| compound | symmetry | case | theory | remark | result | experiment |
|---|---|---|---|---|---|---|
| Mn2Fe3Pd3 | R-3m | - | PET-OMat-S (machine-learned potential) | not the ground state; without LO-TO splitting | highest Γ-point phonon frequency 258 cm⁻¹ | - |
| Co2WGe2 | I4/mmm | - | PET-OMat-S (machine-learned potential) | - | lowest optical-branch frequency at the BZ center (negative for an imaginary mode) 71.52 cm⁻¹ | - |
| monoclinic Mo₂NbTe₆ | C2/m, No. 12 | - | rVV10 | - | average of the 6 shortest interatomic distances from the Mo site 2.809 angstrom | - |
| monoclinic Sn₂NbZrS₈ | Pm, No. 6 | - | HSE06+D3(BJ) | - | near-Fermi-level density of states (DOS, window half-width ≈ 0.4 eV) 0.150 states/eV per atom | - |
| rhombohedral SnNiCu₂ | R3m, No. 160 | at a pressure of 7.5 GPa | r²SCAN | - | V/N 12.9 Å³/atom | SnNiCu2 (Fm-3m) at ambient pressure: volume = 13.26 Å³/atom (diffraction) |
| triclinic ordered Mo₀.₂₅W₀.₇₅Te₂ | P1̄, No. 2 | - | HSE06+D3(BJ) | doubtful: it includes the strain energy of another functional's geometry | formation energy from the elements -0.15 eV atom⁻¹ | - |
| rhombohedral CrCu₂Cl₆ | R3, No. 146 | fixed Cu₂MoCl₆ cell | vdW-DF2 | - | net spin moment 0.22 μB per atom | - |
| trigonal WTaCN | P3m1, No. 156 | - | WC | - | near-Fermi-level density of states (DOS, window half-width ≈ 0.2 eV) 0.385 states/eV per atom | - |
| trigonal Mo₂NbS₃Se₃ | P3m1, No. 156 | ε_[11̄00] = -0.5%, uniaxial | GFN1-xTB (tight binding) | doubtful: it relaxed to a cell whose proportions differ from the given one's by over 8% | V/N 17.8 Å³/atom | - |
| cubic InLi₂Ce | Fm3̄m, No. 225 | - | MS-PBEl | - | net spin moment 0.25 μB per atom | - |
| orthorhombic CuAg₉ | Pmmm, No. 47 | - | r²SCAN | - | formation energy from the elements 0.04 eV atom⁻¹ | - |
| orthorhombic MoV₂O₈ | Cmm2, No. 35 | - | PBEsol+U | - | mh* (harmonic average over directions) 1.949 mₑ | - |
| monoclinic ordered TiSi₁.₂₅Ge₀.₇₅ | Cm, No. 8 | fixed Zr₄Si₅Ge₃ cell | rMS-RPBEl | - | near-Fermi-level density of states (DOS, window half-width ≈ 0.4 eV) 0.418 states/eV per atom | - |
| rhombohedral GaZnAu₂Y₄ | R3̄m, No. 166 | - | r²SCAN | - | near-Fermi-level density of states (DOS, window half-width ≈ 0.2 eV) 0.616 states/eV per atom; G_Hill 29.10 GPa; Young's modulus (Voigt–Reuss–Hill average) 77.75 GPa; c11 128.1 GPa; c12 59.65 GPa; c13 55.68 GPa | - |
| MnC18N5H16O4 | P-1 | +3% uniaxial strain along [001] | mBEEF | doubtful | conduction-band effective mass 3.05 mₑ | - |
| rhombohedral Cd₃MgSeTe₃ | R3m, No. 160 | - | GW (G0W0@r²SCAN) | - | calculated minimum direct energy gap 1.931 eV | - |
| tetragonal In₅Pd₄Fe | P4/mmm, No. 123 | - | BEEF-vdW | - | V/N 18.2 Å³/atom | - |
| monoclinic P₂WO₆ | C2/m, No. 12 | - | r²SCAN | doubtful | conduction-band effective mass 0.84 mₑ | - |
| orthorhombic In₃B₃N₄As₂ | Amm2, No. 38 | - | r²SCAN+D3(BJ) | - | refractive index n (λ = 193 nm) 1.651; 193 nm extinction coefficient 1.617 | - |
| tetragonal Co₄TiGe₃ | I4/mmm, No. 139 | +2.4% (001) biaxial strain, out-of-plane dimension fixed | GGA-PBEsol | - | net spin moment 0.39 μB per atom | - |
| HgZn3STe3 | R3m | - | GGA-PBEsol | - | formation energy from the elements -0.35 eV atom⁻¹ | - |
| tetragonal Hg₄PbSe₂Te₃ | I4̄m2, No. 119 | - | PET-OMat-S (machine-learned potential) | - | formation energy from the elements -0.17 eV atom⁻¹ | - |
| ScAg2GaS4 | C2 | C2 order | PET-MAD-S 1.6 (machine-learned potential) | - | G_Hill 12.53 GPa; Young's modulus (Voigt–Reuss–Hill average) 35.04 GPa; highest Γ-point phonon frequency of the simulation cell 377.6 cm⁻¹; relative energy vs. I4̄ ordering -1.361 meV/atom; νH 0.399; speed of sound (longitudinal, polycrystalline) 4.221 km s⁻¹ | - |
| trigonal Ga₃Mg₃Si₂SbO₁₄ | P321, No. 150 | - | GGA-PBEsol | - | calculated minimum direct energy gap 3.136 eV | - |
| hexagonal Ga₂InAu₂ | P6₃/mmc, No. 194 | ε_[0001] = +1%, uniaxial | r²SCAN | - | V/N 20.2 Å³/atom | - |
| trigonal Al₂InScN₄ | P3m1, No. 156 | - | GGA-PBEsol | - | c13 112.5 GPa; c33 271.4 GPa; c44 61.07 GPa; νH 0.314; speed of sound (longitudinal, polycrystalline) 7.628 km s⁻¹; shear sound speed (polycrystalline) 3.975 km s⁻¹ | - |
| Fe4PdPtB4 | P4/m | no spin | WC | - | near-Fermi-level density of states (DOS, window half-width ≈ 0.4 eV) 1.157 states/eV per atom | - |
| Mn3Cu3Se8 | R-3m | spins parallel | GGA-PBEsol | - | maximum atom-resolved spin moment 2.591 μ_B; near-Fermi-level density of states (DOS, window half-width ≈ 0.4 eV) 0.579 states/eV per atom; near-EF spin polarization -10.41 % | - |
| rhombohedral AlGaIn₅P₇ | R3m, No. 160 | ε_biax = -1.2% in the (0001) plane | GGA-PBEsol | - | mh* (harmonic average over directions) 0.191 mₑ; E_strain 3.301 meV/atom; average in-plane stress (tensile positive) -1.833 GPa | - |
| triclinic C₃₆H₃₀N₄ | P1̄, No. 2 | at a pressure of 2 GPa | HSE06+D3(BJ) | without LO-TO splitting | highest Γ-point phonon frequency 3285 cm⁻¹ | - |
| monoclinic C₁₂H₁₂S₄ | P2₁/c, No. 14 | at a pressure of 6 GPa | HSE06+D3(BJ) | - | calculated band gap 1.75 eV | - |
| hexagonal InSrAs | P6̄m2, No. 187 | - | PET-OMAD-S (machine-learned potential) | - | V/N 27.7 Å³/atom | - |